First-principles data

rhombohedral tantalum molybdenum boride (TaMo₂B₆) (space group R-3m); rSCAN; DOS within ~0.4 eV of E_F 0.343 states/eV per atom
cubic Fe (elemental iron) (space group Fm-3m); PBEsol (remark: doubtful); DOS within ~0.4 eV of E_F 1.647 states/eV per atom
L12 Pt3Zn (space group Pm-3m); PBEsol; DOS within ~0.4 eV of E_F 0.762 states/eV per atom; Voigt–Reuss–Hill shear modulus 84.75 GPa; Young's modulus E in the Hill approximation 228.2 GPa; highest zone-center phonon frequency of the computed cell 220.5 cm-1; ν (Hill average) 0.346; longitudinal wave speed c_L in a polycrystal 4.406 km s⁻¹
hexagonal lanthanum ruthenium boride (LaRu₃B₂) (space group P6/mmm); LDA (VWN); DOS within ~0.4 eV of E_F 0.746 states/eV per atom
Ir (iridium); PBEsol; DOS within ~0.4 eV of E_F 0.943 states/eV per atom; Voigt–Reuss–Hill shear modulus 243.1 GPa; Young's modulus E in the Hill approximation 604.2 GPa; stiffness matrix element C11 649.1 GPa; stiffness matrix element C12 262.4 GPa; stiffness matrix element C44 283.3 GPa [measured: shear modulus = 210 GPa (fcc, 293 K), Young's modulus = 517 GPa (polycrystal, annealed), C11 = 580 GPa (single crystal, 300 K), C12 = 242 GPa (single crystal, 300 K), C44 = 256 GPa (single crystal, 300 K)]
tetragonal zinc cadmium oxide (ZnCdO₂) (space group P4/mmm); LDA (remark: doubtful); DOS within ~0.4 eV of E_F 0.036 states/eV per atom
Ru3OsSi4 (space group Im-3m); LDA; DOS within ~0.4 eV of E_F 0.152 states/eV per atom; ΔE_mix vs. Pm-3m OsSi and Pm-3m RuSi 1.947 meV atom⁻¹
cubic Li₃Ag intermetallic (space group Pm-3m); PBE; DOS within ~0.4 eV of E_F 0.396 states/eV per atom
rock-salt TiC (space group Fm-3m); optB88-vdW; DOS within ~0.4 eV of E_F 0.155 states/eV per atom
Y2MgB6 (space group R-3m); PBEsol; DOS within ~0.4 eV of E_F 0.316 states/eV per atom; Voigt–Reuss–Hill shear modulus 136.1 GPa; Young's modulus E in the Hill approximation 319.6 GPa; highest zone-center phonon frequency of the computed cell 695.2 cm-1; ΔE_mix vs. P6/mmm YB₂ and P6/mmm MgB₂ 32.23 meV atom⁻¹; ν (Hill average) 0.174
cubic Pt₃Au intermetallic (space group Pm-3m); PBEsol; DOS within ~0.4 eV of E_F 1.063 states/eV per atom; highest zone-center phonon frequency of the computed cell 186.2 cm-1; mixing energy relative to Pt and Au in the Fm-3m structure 57.51 meV atom⁻¹
hexagonal lutetium cobalt boride (LuCo₃B₂) (space group P6/mmm); LDA; DOS within ~0.4 eV of E_F 0.617 states/eV per atom
alpha-elemental gallium; PBEsol; DOS within ~0.4 eV of E_F 0.228 states/eV per atom
B2 MoW; LAK; DOS within ~0.4 eV of E_F 0.438 states/eV per atom; mixing energy relative to Mo and W in the Im-3m structure -6.941 meV atom⁻¹
pyrite-type osmium diselenide; PBEsol (remark: doubtful); DOS within ~0.4 eV of E_F 0.082 states/eV per atom
tetragonal LaSn₂Pb intermetallic (space group P4/mmm); PBEsol (remark: doubtful); DOS within ~0.4 eV of E_F 0.551 states/eV per atom
cubic NbIr₃ intermetallic (space group Pm-3m); r2SCAN; DOS within ~0.4 eV of E_F 0.371 states/eV per atom
V3W (space group Fm-3m); r2SCAN; DOS within ~0.4 eV of E_F 1.308 states/eV per atom
MgPbSe2 (space group P4/mmm); SCAN; DOS within ~0.4 eV of E_F 0.022 states/eV per atom; ΔE_mix vs. Fm-3m PbSe and Fm-3m MgSe 142.0 meV atom⁻¹
hexagonal hafnium diboride; LDA; DOS within ~0.4 eV of E_F 0.087 states/eV per atom
Cu (copper); rSCAN; DOS within ~0.4 eV of E_F 0.310 states/eV per atom
cubic tin germanide (Sn₃Ge₅) (space group P-43m); WC; DOS within ~0.4 eV of E_F 0.071 states/eV per atom
cubic hafnium niobium carbide (Hf₃NbC₄) (space group Pm-3m); PBEsol; DOS within ~0.4 eV of E_F 0.214 states/eV per atom; Voigt–Reuss–Hill shear modulus 201.7 GPa; Young's modulus E in the Hill approximation 485.2 GPa; highest zone-center phonon frequency of the computed cell 598.6 cm-1; ν (Hill average) 0.203; longitudinal wave speed c_L in a polycrystal 6.767 km s⁻¹
Rh (metallic rhodium); WC; DOS within ~0.4 eV of E_F 1.347 states/eV per atom
cubic Ir₃Pt intermetallic (space group Pm-3m); LDA; DOS within ~0.4 eV of E_F 1.216 states/eV per atom
TaNb3 (space group Fm-3m); LAK; DOS within ~0.4 eV of E_F 1.267 states/eV per atom
RuC2 (space group Pmmn), on the lattice of RuB2; PBE; DOS within ~0.4 eV of E_F 0.413 states/eV per atom
tetragonal LiMg intermetallic (space group P4/mmm), (1,1) superlattice; RPBE; DOS within ~0.4 eV of E_F 0.414 states/eV per atom; Drude ħω_p (rms average over x, y and z) 6.961 eV; intraband plasma frequency ω_p (E ∥ ab) 6.947 eV; Drude plasma frequency for light polarized along c 6.988 eV; direction-averaged resistivity scaling figure of merit (ρ_0λ) 10.01 10⁻¹⁶ Ω m²; product of resistivity and electron mean free path in the ab plane 10.08 10⁻¹⁶ Ω m²
Y2HfB6 (space group R-3m); PBE; DOS within ~0.4 eV of E_F 0.266 states/eV per atom; ΔE_mix vs. P6/mmm YB₂ and P6/mmm HfB₂ 30.66 meV atom⁻¹
tetragonal InSn intermetallic (space group P4/mmm); r2SCAN+rVV10; DOS within ~0.4 eV of E_F 0.497 states/eV per atom
pyrite-type gold diantimonide; LDA; DOS within ~0.4 eV of E_F 0.404 states/eV per atom
cubic VCr intermetallic (space group Pm-3m); PBEsol; DOS within ~0.4 eV of E_F 0.888 states/eV per atom; highest zone-center phonon frequency of the computed cell 323.9 cm-1